First-principles data

According to linear response in PBEsol, PtPb in P6_3/mmc has an electron-phonon coupling constant λ of 0.76.
According to linear response in r2SCAN, Sc2Tc3Si in R-3m (spin-orbit: if heavy) has an electron-phonon coupling constant λ of 0.40.
At the linear response in r2SCAN level, Zr2O3 in P4_2/nmc shows an electron-phonon coupling constant λ of 0.48.
According to linear response in r2SCAN, Ti3ON in Imm2 (spin-orbit: if heavy) has an electron-phonon coupling constant λ of 0.69.
At the linear response in r2SCAN level, SrSi2 in P-3m1 (spin-orbit: if heavy) shows an electron-phonon coupling constant λ of 0.21.
At the linear response in r2SCAN level, ScMoC2 in P6_3/mmc shows an electron-phonon coupling constant λ of 2.78.
At the linear response in r2SCAN level, V4BP3 in P6_3/mmc (spin-orbit: if heavy) shows an electron-phonon coupling constant λ of 0.29.
According to linear response in r2SCAN, In3S4 in Fd-3m (spin-orbit: if heavy) has an electron-phonon coupling constant λ of 1.47.
At the linear response in r2SCAN level, Ti2NbC3 in P-3m1 (spin-orbit: if heavy) shows an electron-phonon coupling constant λ of 0.51.
According to linear response in r2SCAN, LiSc2O3 in P-3m1 (spin-orbit: if heavy) has an electron-phonon coupling constant λ of 1.43.
At the linear response in r2SCAN level, rock-salt NbC (spin-orbit: if heavy) shows an electron-phonon coupling constant λ of 1.00. Experimentally, it has an electron–phonon coupling constant of 0.6 (rock salt, powder, by McMillan's formula, specific heat and Tc with McMillan formula).
At the linear response in r2SCAN level, ScAl2 in P6_3/mmc shows an electron-phonon coupling constant λ of 0.25.
At the linear response in r2SCAN level, PdH in R3m (spin-orbit: if heavy) shows an electron-phonon coupling constant λ of 0.56.
At the linear response in r2SCAN level, TiNb2 in P-3m1 (spin-orbit: if heavy) shows an electron-phonon coupling constant λ of 1.40.
At the linear response in r2SCAN level, Tc3N in P-3m1 (spin-orbit: if heavy) shows an electron-phonon coupling constant λ of 0.69.
According to linear response in r2SCAN, MoB2 in R-3m (spin-orbit: if heavy) has an electron-phonon coupling constant λ of 0.15.
At the linear response in r2SCAN level, ScNb5Cu3 in P4/nmm (spin-orbit: if heavy) shows an electron-phonon coupling constant λ of 0.94.
According to linear response in r2SCAN, HgZn10Tl in I4_1/amd has an electron-phonon coupling constant λ of 0.52.
At the linear response in r2SCAN level, Hf5O2N5 in C2/m shows an electron-phonon coupling constant λ of 0.38.
At the linear response in r2SCAN level, Sc3Zr4Tc16Zn in P3m1 shows an electron-phonon coupling constant λ of 1.14.
At the linear response in r2SCAN level, Zr5TiN6 in P-3m1 shows an electron-phonon coupling constant λ of 0.84.
At the linear response in r2SCAN level, NaSc3S4 in R-3m shows an electron-phonon coupling constant λ of 0.59.
According to linear response in r2SCAN, Pd12P2H5 in Pmm2 (spin-orbit: if heavy) has an electron-phonon coupling constant λ of 0.86.
According to linear response in r2SCAN, Mo19Si5 in Pmmm (spin-orbit: if heavy) has an electron-phonon coupling constant λ of 0.52.